orthorhombic RhGeTe in Pbca, (1 0 0)-oriented surface, 9.5 Å film / HISS / IP: 5.35 eV
PdGeBi in C2/m / r²SCAN / lattice parameter along the a axis: 8.784 Å / length of lattice vector b: 4.004 Å / lattice parameter c: 7.699 Å / crystallographic density D_x: 9.594 g/cm3 / mean nearest-neighbour distance: 2.625 Å / interaxial angle β in the conventional cell: 97.20 °
Ni6GaAl5 in Cmmm, neutral Ga-on-Ni antisite (next to 6 Al and 2 Ga), 36-atom cell, from the pure elements / PET-OMat-S (machine-learned potential) / energy of formation: 1.79 eV
AgGeTaO5 in C2/c, neutral Ag vacancy, 32-atom cell / r2SCAN+rVV10 / M_tot per cell: 1 μ_B / maximum site-projected spin moment: 0.202 μ_B
orthorhombic WNb2TaSe8 in Pmm2, neutral W antisite on the Ta site (WTa), 48-atom cell, from the pure elements / PET-OMAD-S (machine-learned potential) (remark: doubtful: it includes the strain energy of another functional's geometry) / energy of formation: 0.76 eV
orthorhombic Al2GaPSb2 in Imm2, (1 0 0)-oriented surface, 4.2 Å film / vdW-DF2 / EA: 3.54 eV
monoclinic PtSn2TaSe8 in Pm / r2SCAN+D3(BJ) / lattice parameter along the a axis: 8.842 Å / length of lattice vector b: 3.705 Å / lattice parameter c: 9.113 Å
mitrofanovite Pt3Te4 in R-3m, Re substituting for Pt (next to 3 Pt and 3 Te), 1 in 12 / vdW-DF2 / substitution energy: 2.14 eV
EuMoO4 in C2/c / GGA-PBEsol / theoretical energy separation between the highest filled and lowest empty states: 0.000 eV
monoclinic Cd2Cu2Ba2S5 in C2/m / BEEF-vdW / reciprocal of the direction-averaged inverse hole effective mass: 0.663 m0
CaYAuAg in F-43m, (110) surface, 5.0 Å film / r²SCAN / workfunction: 2.91 eV
L12 Ir3Nb, Cr at the Ir position (CrIr), 1 in 24 / r²SCAN / electronic DOS in a window of about ±0.4 eV centered on the Fermi energy: 0.397 states/eV per atom / spin polarization ratio near the Fermi energy: -1.87 % / M_tot per cell: 2.678 μ_B / maximum site-projected spin moment: 2.781 μ_B
GeSi5 in Pmn21 / HSE / theoretical energy gap: 1.06 eV
cubic hafnium(IV) nitride in I-43d, Pd at the Hf position (PdHf), 8.33% Pd / AK13 / theoretical energy separation between the highest filled and lowest empty states: 0.000 eV
Lu3NiGa2In2Ge in Amm2 / BEEF-vdW / electronic DOS in a window of about ±0.4 eV centered on the Fermi energy: 0.400 states/eV per atom
tetragonal Rh4SrSi3 in P4/mmm, neutral Si antisite on the Rh site (SiRh), 32-atom cell, from the pure elements / HSE (remark: doubtful: it includes the strain energy of another functional's geometry) / energy of formation: 1.79 eV
beta1-Cu3Al, Bi substituting for Al, 1 in 8 / r²SCAN / electronic DOS in a window of about ±0.4 eV centered on the Fermi energy: 0.268 states/eV per atom
scheelite-type scandium vanadate in I4_1/a, Pd at the vanadium position (Pd_V), 1 in 4 / r²SCAN / theoretical largest energy gap near the Fermi level: 1.312 eV / theoretical energy separation between the highest filled and lowest empty states: 0.061 eV; vs expt.: undoped ScVO4 (I41/amd): optical gap = 3.49 eV (77 K, lowest band of the luminescence excitation spectrum)
MnBiO4, (110) film, about 8 Å thick (on the ordered crystal's own axes), with Se for the outermost O / GGA-PBEsol / net spin moment: 0.56 μ_B/atom
tetragonal Cr2PdTe4 in I4_1/amd, Ti at the Cr position (TiCr), 1 in 8 / GGA-PBEsol / substitution energy: -1.30 eV
hexagonal Rb3OI in P6_3/mmc, neutral I vacancy (VI), 30-atom cell / HSE (remark: doubtful: a hybrid seldom loses a moment, so this one has probably kept a false state from its start) / theoretical largest energy gap near the Fermi level: 1.375 eV / theoretical energy separation between the highest filled and lowest empty states: 0.000 eV / M_tot per cell: 0.000 μ_B / maximum site-projected spin moment: 0.000 μ_B
hexagonal uranium sesquinitride, (0001)-oriented surface, 11.3 Å film / HSEsol / net spin moment: 0.60 μ_B/atom
tetragonal GaRu5Ti4 in P4/mmm, (1 1 0)-oriented surface, 8.6 Å film / GGA-PBEsol / γ_surf: 2.71 J m⁻²
cubic copper(I) tetracyanoborate in P-43m, Ga at the N position (GaN), 1 in 16 / DFT-LDA (remark: doubtful) / theoretical largest energy gap near the Fermi level: 1.760 eV
tetragonal Au3AgZr8Hf4 in I4/mmm / SevenNet-l3i5 (machine-learned potential) / volume: 21.6 A^3/atom
CuMn4GaSe8 in I-4m2, neutral Mn vacancy, 28-atom cell / HSE / electronic DOS in a window of about ±0.4 eV centered on the Fermi energy: 0.259 states/eV per atom / spin polarization ratio near the Fermi energy: 95.95 % / M_tot per cell: 25 μ_B / maximum site-projected spin moment: 4.188 μ_B
cubic GaZnPdRh in F-43m, (1 1 0)-oriented surface, 4.2 Å film / GGA-PBEsol / electronic DOS in a window of about ±0.2 eV centered on the Fermi energy: 0.420 states/eV per atom
TiMnGaC in P-6m2, neutral Mn vacancy, 32-atom cell / PBEsol+DMFT / largest lasting magnetic moment of any d shell in the paramagnetic regime: 1.167 μ_B / largest instantaneous d-shell moment m_inst: 2.256 μ_B
tetragonal Pd9Ti2Y in P4/mmm / r2SCAN+SOC / electronic DOS in a window of about ±0.4 eV centered on the Fermi energy: 0.273 states/eV per atom
orthorhombic GaNb6Ti in Amm2, Al at the Ga position (AlGa), 1 in 4 / GGA-PBEsol / electronic DOS in a window of about ±0.4 eV centered on the Fermi energy: 1.016 states/eV per atom
hexagonal Al3MnY3Si2 in P-62m / GGA-PBEsol (remark: not the ground state) / c13: 68.11 GPa / c33: 180.0 GPa / c44: 101.2 GPa / maximum site-projected spin moment: 2.133 μ_B / Poisson's ratio (Hill): 0.197 / longitudinal sound velocity v_l (polycrystalline): 6.596 km/s
orthorhombic AgAuSr in Pnma, Ba at the Sr position (BaSr), 1 in 8 / MACE-MPA-0 (machine-learned potential) / substitution energy: 0.15 eV